Simulation summary

formula & space group & case & lab value & theory & average volume per atom [A^3/atom] \\
\hline
B2 AgSc & Pm-3m & -1% biaxial strain in the (001) plane & unstrained AgSc (Pm-3m): volume 19.86 Å³/atom (diffraction) & PET-OMat-S (machine-learned potential) & 20 \\
InCr$_{6}$Si & Pm-3 & - & - & PBEsol & 12 \\
CoPt$_{2}$AuGe$_{2}$ & P-6m2 & - & - & r2SCAN & 15 \\
MgIn2O4 & Cmce & - & - & MS1 & 13 \\
SnIrRuMg & F-43m & - & - & rSCAN & 16 \\
Bi$_{5}$PbHg$_{2}$ & Cm & ε$_{biax}$ = +0.8% in the (010) plane & - & PBEsol & 29 \\
LaSH & P-6m2 & at 3 GPa & - & LDA & 17 \\
WAs & Pnma & - & - & PBEsol & 16 \\